Simulation summary

At the r2SCAN+rVV10 level, K3BiTe3 (No. 198) shows a cell volume per atom of 38.7 Å3/atom. Experiment gives it a volume of 39.82 Å³/atom (diffraction).

At the r2SCAN level, Zr2Ti19Al39 (No. 25) shows a cell volume per atom of 16.0 Å3/atom.

At the r2SCAN+rVV10 level, K3Rh9In3Sn8 (No. 187) shows a cell volume per atom of 23.9 Å3/atom.

At the r2SCAN level, Ta6Ru6SiTe23 (No. 8) shows a cell volume per atom of 27.7 Å3/atom.

According to r2SCAN, YHgInS4 (No. 74) has a cell volume per atom of 24.6 Å3/atom.

According to r2SCAN+rVV10, WTeSe (P63mc) has a cell volume per atom of 23.1 Å3/atom.

According to r2SCAN, TaAsO4 (No. 9) has a cell volume per atom of 13.4 Å3/atom.

According to r2SCAN+rVV10, KSn30MoSe32 (No. 1) has a cell volume per atom of 27.1 Å3/atom.